How well do first-principles methods describe LiIrSn4 (I4/mcm)?

Volume. In the lab it is 20.35 Å³/atom (diffraction) and 20.21 Å³/atom (diffraction). Calculations give 21.44 Å³/atom with DFT-PBE, 20.82 Å³/atom with DFT-r2SCAN and 20.52 Å³/atom with r²SCAN+rVV10.